Simulation summary

When Al2NiRh [P4/mmm, #123] is calculated with DFT (PBE), the lowest ω_opt(Γ) (< 0 if imaginary) is 151.7 cm⁻¹.
When Au2CdLi4Sn [R3m, #160] is calculated with MACE-MPA-0 (machine-learned potential), the formation energy from the elements is -0.48 eV atom⁻¹.
We ran DFT (r2SCAN) on Al2AsSb [P4/mmm] and found that its a is 3.915 angstrom, its unit cell dimension c is 5.493 angstrom, its mass density is 4.944 g cm⁻³, its ⟨d_NN⟩ is 2.746 angstrom, its shortest As–neighbor distance in the first coordination shell is 2.746 angstrom and its longest As bond length in the first coordination shell is 2.768 angstrom.
Experiment gives FeNi (P4/mmm) a volume of 11.49 Å³/atom (diffraction). When L10 FeNi is calculated with DFT (LDA), the atomic volume is 10.5 Å³/atom.
When AsBGaSb [R3m, #160] (at 5 GPa) is calculated with DFT (LDA), the relative change in volume ΔV/V_0 is -6.208 %.
When BaCuF4 [Cmc21] (+3% biaxial strain in the (001) plane) is calculated with rSCAN, the net magnetization is 0.17 μB/atom.
In experiments on Ni (Fm-3m), the bulk modulus is 186 GPa (isothermal). When Ni [Fm-3m] is calculated with DFT (PBE), the bulk modulus B is 199 GPa.
We ran BLYP on In4N2PSb [Cm] (+2% biaxial strain in the (001) plane) and found that its DOS within ~0.2 eV of E_F is 0.234 states/eV per atom.